First-principles data

tetragonal WCdBa2O6 (I4/m), at 6 GPa by HSE06+BSE => binding energy E<sub>bind</sub> of the lowest momentum-direct exciton 0.942 eV, energy of the first bright exciton 4.159 eV, refractive index n at 589 nm with electron-hole interaction 2.235
ordered Cd<sub>0.5</sub>Zn<sub>0.5</sub>Se<sub>0.25</sub>S<sub>0.75</sub> (C2, monoclinic) by WC (remark: doubtful: it includes the strain energy of another functional's geometry) => formation energy from the elements -0.69 eV per atom
ordered Mg<sub>0.4</sub>Cd<sub>0.6</sub>S (R-3m, rhombohedral) by WC => calculated electronic band gap 0.94 eV
Mg<sub>3</sub>BN<sub>3</sub> (P6<sub>3</sub>/m, hexagonal), at 6 GPa by HSE06 => calculated electronic band gap 3.45 eV
CaLa<sub>2</sub>InN (P4/mmm, tetragonal) by PET-OMat-S (machine-learned potential) (remark: without LO-TO splitting) => ω<sub>max</sub>(Γ) 265 1/cm
Ba2Ag (P-3m1) by PET-OMAD-S (machine-learned potential) (remark: without LO-TO splitting) => ω<sub>max</sub>(Γ) 159 1/cm
CrCuSe<sub>4</sub> (P2/m, monoclinic) by HSE06 (remark: doubtful) => calculated electronic band gap 0.27 eV
monoclinic InAlGa2N3As (Pm) by PBEsol => DOS within ~0.2 eV of E<sub>F</sub> 0.085 states/eV per atom
In<sub>3</sub>Al<sub>2</sub>N<sub>4</sub>As (R3m, rhombohedral), (10-10)-plane biaxial strain: -2% by PET-OMat-S (machine-learned potential) => average volume per atom 15.7 Å³ per atom
HfTaIn<sub>4</sub> (P4/mmm, tetragonal), (001)-plane biaxial strain: +2% by HSE06 => average volume per atom 23.0 Å³ per atom
BaAu2Ga (R-3m) by PBEsol => ρλ perpendicular to the c-axis 10.41 10⁻¹⁶ Ω m², Poisson's ratio ν<sub>H</sub> in the Hill approximation 0.347, polycrystalline P-wave velocity 2.929 km s⁻¹, shear sound speed (polycrystalline) 1.417 km s⁻¹, elastic Debye temperature θ<sub>D</sub> 162.4 K
ordered PbSe<sub>0.5</sub>Te<sub>0.5</sub> (P4/nmm, tetragonal), +2.4% (001) biaxial strain, out-of-plane dimension fixed by r²SCAN => mean in-plane normal stress in the tension-positive convention 2.630 GPa
W<sub>3</sub>VC<sub>4</sub> (Pmm2, orthorhombic) by HSE06 => calculated electronic band gap 0.00 eV
rock-salt ZrN (Fm-3m, cubic), (111)-plane biaxial strain: +1.5% by r²SCAN => DOS within ~0.2 eV of E<sub>F</sub> 0.326 states/eV per atom, Fermi-surface average of v<sub>F</sub> 10.19 10⁵ m/s, isotropically averaged Drude plasma energy 8.712 eV, basal-plane Drude plasma energy ħω_p 8.700 eV, Drude plasma energy ħω_p along the c axis 8.737 eV, orientationally averaged ρλ figure of merit 6.843 10⁻¹⁶ Ω m²; vs measured: ZrN (Fm-3m): plasma energy = 8.07 eV (film, 295 K, Drude-Lorentz fit to published optical spectra), plasma energy = 7.35 eV (film, 295 K, Drude-Lorentz fit to published optical spectra), plasma energy = 7.66 eV (film, 295 K, Drude-Lorentz fit to published optical spectra)
ordered Ta<sub>2</sub>Mo<sub>0.5</sub>W<sub>2.5</sub> (P4/mmm, tetragonal) by PET-OMAD-S (machine-learned potential) => lowest ω<sub>opt</sub>(Γ) (< 0 if imaginary) 42.33 1/cm
MgSnSe<sub>2</sub> (P-3m1, trigonal) by CAM-B3LYP => average volume per atom 24.7 Å³ per atom